monoclinic Zr₂V₂B₃ (No. 12), -1% isotropic strain within the (010) plane by MACE-MPA-0 (machine-learned potential) → V/N 14 Å^3/atom
Mg3Ni2PdGa3 (P-6), -1% uniaxial strain along [11-20] by PBEsol → V/N 15 Å^3/atom
trigonal ordered HfSe₁.₈Te₀.₂ (No. 156), +2% isotropic strain within the (0001) plane by r2SCAN+D3(BJ) (remark: doubtful: the gap is so narrow that the bands may be crossed or inverted) → computed minimum direct band gap 0.760 eV
triclinic Ag₄Al₅ (No. 2) by r2SCAN → average DOS within approximately ±0.2 eV of the Fermi level 0.287 states/eV per atom
Cd3Zn5S6Te2 (P3m1), -0.8% biaxial strain in the (0001) plane by HSE06 → computed minimum direct band gap 1.121 eV, strain energy per atom 1.083 meV per atom, mean in-plane stress σ∥ (positive = tensile) -0.907 GPa
cubic ordered W₀.₅Mo₀.₅ (No. 227) by PBEsol (remark: doubtful) → average vF 4.853 10⁵ m/s
monoclinic NiSb₂Se₆ (No. 12) by r2SCAN (remark: doubtful: it includes the strain energy of another functional's geometry) → enthalpy of formation -0.1 eV atom⁻¹
tetragonal YScGa₂N₄ (No. 119) by HSE06 → strong-absorption edge at α = 10 × 10⁴ cm⁻¹ 3.870 eV, optical reflectivity at a wavelength of 589 nm 21.74 %, n at 589 nm 2.747, absorption index k at 589 nm 0.000, n at 193 nm 2.941, absorption index k at 193 nm 1.308
tetragonal RbMnP (No. 129) by LDA → average DOS within approximately ±0.2 eV of the Fermi level 0.775 states/eV per atom, DOS spin polarization near EF -46.77 %, largest on-site spin moment 1.839 μ_B [measured: ordered moment 3.87 μB (powder, for Mn, 12.5 K, neutron diffraction)]
cubic Cs₂LiNF₆ (No. 225), under 9 GPa pressure by EV93 (remark: doubtful) → harmonic average of the effective mass of holes over crystal directions 4.011 m₀
NbI5 (P-1) by LDA → harmonic average of the effective mass of holes over crystal directions 0.869 m₀
Al3Ga3P2As4 (P3m1) by TPSSh → computed minimum direct band gap 1.758 eV
triclinic Sn₂BiSbTe₅ (No. 1), P1 atomic arrangement with 67% mixed pairs by TASK → optical reflectivity at a wavelength of 589 nm 57.45 %, n at 589 nm 4.029, absorption index k at 589 nm 3.547, n at 193 nm 0.902, absorption index k at 193 nm 1.212
rock-salt PbTe (Fm-3m), +2.4% shear strain between [110] and [001] by HSE06 → computed bandgap energy 1.0 eV [measured: unstrained PbTe (cubic, Fm-3m): band gap 0.31 eV (298 K)]
orthorhombic BeCd₂Te₃ (No. 36) by HSE06 → strong-absorption edge at α = 10 × 10⁴ cm⁻¹ 3.216 eV, optical reflectivity at a wavelength of 589 nm 24.00 %, n at 589 nm 2.920, absorption index k at 589 nm 0.001, n at 193 nm 1.774, absorption index k at 193 nm 2.464
triclinic Sr₁₀N₄SeS₃ (No. 1) by PBEsol → harmonic average of the effective mass of holes over crystal directions 1.916 m₀, isotropic shear modulus μ (Hill approximation) 25.12 GPa, isotropic Young's modulus in the Voigt–Reuss–Hill (VRH) scheme 64.77 GPa, Hill-averaged Poisson ratio 0.289, polycrystalline P-wave velocity 4.525 km/s
tetragonal MgZn₄SSe₄ (No. 119), using the CdZn₄SSe₄ cell parameters by PBEsol → average nearest-neighbor distance 2.438 Å, ⟨dNN⟩ (Mg site, 4-fold coordination) 2.558 Å
monoclinic Ga₂AlB₂As₅ (No. 8), +1% (010) biaxial strain, out-of-plane dimension fixed by MACE-MPA-0 (machine-learned potential) → strain energy per atom 2.222 meV per atom, mean in-plane stress σ∥ (positive = tensile) 1.783 GPa
monoclinic AgBi₂F₈ (No. 12), under 5 GPa pressure by r2SCAN → a-axis lattice constant 14.03 Å, lattice parameter b 3.662 Å, lattice parameter c 5.691 Å, theoretical density 8.185 g cm⁻³, average nearest-neighbor distance 2.286 Å, distance from fluorine to the closest atom in its first coordination shell 2.204 Å
rhombohedral Nb₂AuAl₃ (No. 166), using the Nb₂NiAl₃ cell parameters by HSE06 → bulk modulus 232 GPa
β-PbO2 (P42/mnm), +1.5% shear strain between [001] and [110] by SevenNet-0 (machine-learned potential) → strain energy per atom 0.404 meV per atom, stress in shear 0.586 GPa
monoclinic Cd₃Al₂P₄ (No. 15) by PBEsol+D3(BJ) (remark: doubtful: it includes the strain energy of another functional's geometry) → enthalpy of formation -0.1 eV atom⁻¹
cubic LuNi₆Se₈ (No. 225), using the LuCu₆Se₈ cell parameters by HSE06 → computed bandgap energy 0.0 eV
monoclinic MgAgAlTe₃ (No. 8) by r2SCAN → me* 0.19 m₀